Computed values

TiSHCl (#160) by r2SCAN+D3(BJ) => volume 14.6 Å³ per atom
La5Y3Sb8 (#166) by vdW-DF3-opt1 => volume 32.0 Å³ per atom
Sc3In (#221) by LDA => volume 21.2 Å³ per atom [observed: Sc3In (P63/mmc): volume 23.13 Å³/atom (diffraction)]
Ag3Ga2FeSeS5 (P1) by PBEsol => volume 21.1 Å³ per atom
BaZrHf2O7 (#5) by SCAN+rVV10 => volume 13.1 Å³ per atom
B1 ZnSe, at 2 GPa by r2SCAN => volume 18.3 Å³ per atom [observed: ZnSe (F-43m) at ambient pressure: volume 22.55 Å³/atom (diffraction)]
In2AsSb (P4/nmm), started as Pmmn by PBEsol => volume 25.5 Å³ per atom
CoNiCl6 (P-31m), +1% uniaxial strain along [0001] by rev-vdW-DF2 => volume 21.3 Å³ per atom
hexagonal ZnTe (#186), (11-20) in-plane biaxial strain of +3% by PBEsol+D3 => volume 29.1 Å³ per atom [observed: unstrained ZnTe (P63mc): volume 27.59 Å³/atom (diffraction)]
Mg2MnSe3 (#44), at 4 GPa by PBEsol => volume 23.8 Å³ per atom
LiLa2FeO6 (#148), under uniaxial strain of -1.5% in the [0001] direction by SevenNet-0 (machine-learned potential) (remark: not the ground state) => volume 11.6 Å³ per atom
ordered Mg0.5Zn0.5LaIn (#67) by PET-OMat-S (machine-learned potential) => volume 28.0 Å³ per atom
ordered Mg0.8Zn0.2S (#160) by r2SCAN => volume 22.0 Å³ per atom
Sc4Bi3S (#65) by HISS => volume 24.5 Å³ per atom
FeSi (#221), (111) in-plane biaxial strain of +0.5% by HSE06 => volume 10.0 Å³ per atom
BaPdAgGa (#160) by r2SCAN => volume 25.1 Å³ per atom